First-principles data

## monoclinic MnIrSi2 (C2/m, monoclinic)
HSE06 hybrid DFT results
average DOS within approximately ±0.4 eV of the Fermi level: 0.109 states/eV per atom
Hill shear modulus: 85.96 GPa
E_Hill: 233.6 GPa
ν_H: 0.359
longitudinal wave speed c_L in a polycrystal: 6.029 km/s
transverse elastic wave velocity in the polycrystal: 2.828 km/s

## D019 Ti3In (P63/mmc, hexagonal)
DFT-LDA results
remark: doubtful: the average over energy may be far from the value at the Fermi level itself, and can even change the other way
average DOS within approximately ±0.4 eV of the Fermi level: 1.302 states/eV per atom

## orthorhombic ZrMoSi (Pnma, orthorhombic)
WC results
average DOS within approximately ±0.4 eV of the Fermi level: 0.490 states/eV per atom

## orthorhombic Ta5Cr (Cmmm, orthorhombic)
HISS results
average DOS within approximately ±0.4 eV of the Fermi level: 0.846 states/eV per atom

## orthorhombic Ca2RhPt3Si4 (C222, orthorhombic), scandium-for-calcium substitution (Sc_Ca), on 1 of 6 sublattice sites
DFT (PBEsol) results
average DOS within approximately ±0.4 eV of the Fermi level: 0.387 states/eV per atom

## orthorhombic Ag5Al (Cmmm, orthorhombic)
r2SCAN meta-GGA results
average DOS within approximately ±0.4 eV of the Fermi level: 0.290 states/eV per atom

## orthorhombic Ti5C2N3 (Immm, orthorhombic)
r2SCAN meta-GGA results
average DOS within approximately ±0.4 eV of the Fermi level: 0.340 states/eV per atom
Hill shear modulus: 210.0 GPa
E_Hill: 505.0 GPa
ν_H: 0.202
longitudinal wave speed c_L in a polycrystal: 10.39 km/s
transverse elastic wave velocity in the polycrystal: 6.349 km/s
observed: Ti5C2N3 (alloy, Fm-3m): Young's modulus = 459 GPa (298 K, sound velocity), Poisson's ratio = 0.212 (298 K, sound velocity); TiC0.40N0.60 (rocksalt (B1), Fm-3m): shear modulus = 200 GPa (ceramic, 300 K, surface Brillouin scattering)

## hexagonal Sc5Si3 (P63/mcm, hexagonal)
DFT-LDA results
average DOS within approximately ±0.4 eV of the Fermi level: 0.705 states/eV per atom

## hexagonal Y5Si3 (P63/mcm, hexagonal), palladium-for-yttrium substitution (Pd_Y) (8-fold site), 10% Pd-doped
HISS results
average DOS within approximately ±0.4 eV of the Fermi level: 0.359 states/eV per atom

## tetragonal PdTeI (P42/mmc, tetragonal)
HISS results
average DOS within approximately ±0.4 eV of the Fermi level: 0.222 states/eV per atom

## trigonal VTiTaC3 (P3m1, trigonal), neutral oxygen interstitial (O_i), simulation box of 24 atoms
r2SCAN+rVV10 results
average DOS within approximately ±0.4 eV of the Fermi level: 0.297 states/eV per atom

## tetragonal RhPt5 (P4/mmm, tetragonal)
MS-PBEl results
average DOS within approximately ±0.4 eV of the Fermi level: 1.473 states/eV per atom

## BaPdP (P213), neutral Ba vacancy, 24-atom cell
r2SCAN meta-GGA results
average DOS within approximately ±0.4 eV of the Fermi level: 0.423 states/eV per atom

## rhombohedral La6Rh2CoPt (R3, rhombohedral)
optB88-vdW results
average DOS within approximately ±0.4 eV of the Fermi level: 0.710 states/eV per atom

## Sr2AuAl (R3m)
r2SCAN meta-GGA results
average DOS within approximately ±0.4 eV of the Fermi level: 0.788 states/eV per atom

## tetragonal LaYP2 (P4/mmm, tetragonal)
HSE03 results
average DOS within approximately ±0.4 eV of the Fermi level: 0.070 states/eV per atom

## hexagonal Mg3RuPd2Sn3 (P-62m, hexagonal), germanium-for-tin substitution (Ge_Sn), on 1 of 9 sublattice sites
HSEsol results
average DOS within approximately ±0.4 eV of the Fermi level: 0.322 states/eV per atom

## Ni6AuZn5 (P2/m), neutral Zn vacancy (next to 8 Ni and 4 Zn), 24-atom cell
DFT (PBEsol) results
average DOS within approximately ±0.4 eV of the Fermi level: 0.659 states/eV per atom

## tetragonal Co2NiCuAl4 (P4mm, tetragonal), manganese-for-nickel substitution (Mn_Ni), on 1 of 4 sublattice sites
r2SCAN meta-GGA results
remark: doubtful
average DOS within approximately ±0.4 eV of the Fermi level: 0.311 states/eV per atom
spin polarisation near the Fermi level: 12.39 %
total spin magnetic moment of the cell: 2.259 μB
maximum atom-resolved spin moment: 0.813 μB

## tetragonal LaFeRuGe2 (I-4m2, tetragonal), neutral germanium-site vacancy (V_Ge), simulation box of 25 atoms
DFT (PBEsol) results
remark: doubtful
average DOS within approximately ±0.4 eV of the Fermi level: 0.777 states/eV per atom
spin polarisation near the Fermi level: -10.15 %
total spin magnetic moment of the cell: 2.223 μB
maximum atom-resolved spin moment: 1.747 μB

## tetragonal Ba2LaTi2O7 (I4/mmm, tetragonal), neutral carbon interstitial (C_i), simulation box of 24 atoms
optB88-vdW+U results
average DOS within approximately ±0.4 eV of the Fermi level: 0.125 states/eV per atom

## Cu10Sn3 (P63/m), Sb substituting for Sn, 1 in 6
HSE06 hybrid DFT results
average DOS within approximately ±0.4 eV of the Fermi level: 0.174 states/eV per atom

## tetragonal GdPd2O4 (I41/a, tetragonal), neutral carbon interstitial (C_i), simulation box of 28 atoms
HSE06 hybrid DFT results
average DOS within approximately ±0.4 eV of the Fermi level: 0.047 states/eV per atom
spin polarisation near the Fermi level: 56.84 %
maximum atom-resolved spin moment: 6.935 μB

## hexagonal close-packed Rb
r2SCAN meta-GGA results
average DOS within approximately ±0.4 eV of the Fermi level: 0.845 states/eV per atom